Compound, Space group, Case, Functional, Remark, Volume per atom [Å³/atom], observed
Pt₂Au, No. 227, -, LDA, -, 16.4, -
Al5BNP3As2, Pm, +2% biaxial strain in the (100) plane, PET-MAD-S 1.6 (machine-learned potential), -, 18.2, -
LuSc₃C₃, No. 9, -, SevenNet-l3i5 (machine-learned potential), -, 14.0, -
Mg₂Cu₂BiSb, No. 115, -, r²SCAN, -, 20.6, -
Ti₂Fe₂Ir₂SnAl, No. 115, -, GGA-PBEsol, -, 13.8, -
cubic perovskite SrSnO₃, -, (111) plane strained biaxially by +1.5%, HSE, -, 13.6, unstrained SrSnO3 (Pnma): volume 13.13 Å³/atom (diffraction)
Sc2MnCo3, P-3m1, -, r²SCAN, -, 14.0, -
Hf₆ZrTiP₂, No. 123, -, r²SCAN, -, 22.4, -
ThCr2Si2-type BaRh2As2, I4/mmm, +2% uniaxial strain along [001], PET-MAD-S 1.6 (machine-learned potential), -, 21.7, -
NiPd2, C2/m, at 16 GPa, HSE, -, 13.0, -
B6PBi3Sb2, P3m1, +2.4% uniaxial strain along [1-100], GGA-PBEsol, -, 18.3, -
PtCo₃Ni, No. 160, +1.5% [010] uniaxial strain, GGA-PBEsol, -, 11.7, -
CaMg₂CdTe₃Se, No. 63, -, HSE, -, 26.9, -
KAcCl₄, No. 123, -, GGA-PBEsol, -, 29.7, -
Zr2CuAsP, P3m1, -, PET-OMAD-S (machine-learned potential), -, 16.8, -
MgPt₅P, No. 123, -, SevenNet-l3i5 (machine-learned potential), -, 15.6, -
WS₂, No. 187, pressurized to 1 GPa, r²SCAN+D3(BJ), -, 18.1, WS2 (R3m) at ambient pressure: volume 17.74 Å³/atom (diffraction)
Au₂Sn, No. 225, -, PET-OMat-S (machine-learned potential), -, 22.9, -
Cd₃Hg₂Se₄Te, No. 160, -, r²SCAN+rVV10, -, 29.8, -
SnGe₂C₄Si, No. 40, -, GGA-PBEsol, -, 12.5, -
C₂H₉N₁₁O₈, No. 15, pressurized to 1.5 GPa, HSE06+D3(BJ), -, 8.7, "C2H9N11O8 (C2/c) at ambient pressure: volume 9.46 Å³/atom (293 K, diffraction)"
FePt₄AgGa₂, No. 123, -, MACE-MPA-0 (machine-learned potential), not the ground state, 15.2, -
Ag15P4S16Cl3, I-43d, +3% biaxial strain in the (110) plane, r²SCAN+D3(BJ), "doubtful: the cells may differ in a second way, such as a distortion that only some of them made, so their differences needn't come from the stated change", 21.4, unstrained Ag15P4S16Cl3 (I-43d): volume 21.49 Å³/atom (diffraction)
Zr₅TaGe₄, No. 83, (001) plane strained biaxially by -2%, r²SCAN, -, 18.5, -